DFT results

Formula, Symmetry, lab value, Theory, Remark, net magnetic moment μ [μB per atom]
NiBe5, F-43m, -, DFT-r2SCAN, -, 0.00
Na3Ni4O8, "P1, no. 1", -, r2SCAN+U, the magnetic order is undecided, 0.00
Sc3P2, "Pnma, no. 62", -, DFT-r2SCAN, -, 0.00
Co2NiGe, "Cmcm, no. 63", -, DFT-r2SCAN, -, 0.00
TiMn4Cu2Sn, "Amm2, no. 38", -, r2SCAN+rVV10, -, 1.60
CeMoB4, "Cmmm, no. 65", -, DFT-r2SCAN, the magnetic order is undecided, 0.02
Ni(OH)3, "R3, no. 146", -, r2SCAN+U+rVV10, -, 0.14
Nb5BC4, "Cmcm, no. 63", -, DFT-r2SCAN, -, 0.00
Rb7Pt6Sb4, "R-3m, no. 166", -, r2SCAN+rVV10, -, 0.00
RbAuO, "I4/mmm, no. 139", -, r2SCAN+rVV10, -, 0.00
ordered AcZr0.5Ti0.5O3, "P2_1/c, no. 14", -, DFT-r2SCAN, -, 0.00
Cr(OH)2, C2/m, -, DFT-r2SCAN, -, 0.00
alpha-CoV2O6, C2/m, "saturation moment per atom 0.5 μB (powder, in a saturating field, 2 K, SQUID-VSM)", r2SCAN+U, the magnetic order is undecided, 0.00
VWC2, "P6_3/mmc, no. 194", -, DFT-PBE, -, 0.00
Zr3O, P6322, -, DFT-PBEsol, -, 0.00
Na2ZnTe2, "Ibam, no. 72", -, DFT-PBE, -, 0.00
Ca2MnO2(OH)3, "P-1, no. 2", -, DFT-HSE06, -, 0.00
L21 GdPd2In, -, -, DFT-PBE, -, 0.00
ZrFe4P2, "P4_2/mnm, no. 136", -, r2SCAN+rVV10, -, 1.32
KNbF5, "C2/c, no. 15", -, DFT-r2SCAN, the magnetic order is undecided, 0.14
KAgO2, "P4/mmm, no. 123", -, DFT-r2SCAN, the magnetic order is undecided, 0.14
Ca5(O2)4Cl2, "C2, no. 5", -, DFT-r2SCAN, -, 0.00
K2ZrF6, "I4/mmm, no. 139", -, DFT-HSE06, -, 0.00
KAuMoS4, "I-4, no. 82", -, DFT-r2SCAN, -, 0.00
BaLaScO4, "P4/nmm, no. 129", -, DFT-PBE, -, 0.00
NpFeSi2, P21/m, -, DFT-r2SCAN, -, 0.00
Be3N2, "P6_3/mmc, no. 194", -, DFT-HSE06, -, 0.00
K4Fe3F12, "R-3m, no. 166", "net moment 0.285 μB/atom (at 10 K, by magnetisation and neutron diffraction, on a powder)", DFT-PBE, -, 0.00
BaSrI3, "Cmc2_1, no. 36", -, DFT-r2SCAN, -, 0.00
Al2ReO3(CN)3, "R3, no. 146", -, DFT-r2SCAN, -, 0.00
Li2CrNbO4, P63/mmc, -, DFT-r2SCAN, -, 0.00
Bi2ThO4F2, "I4/mmm, no. 139", -, r2SCAN+rVV10, -, 0.00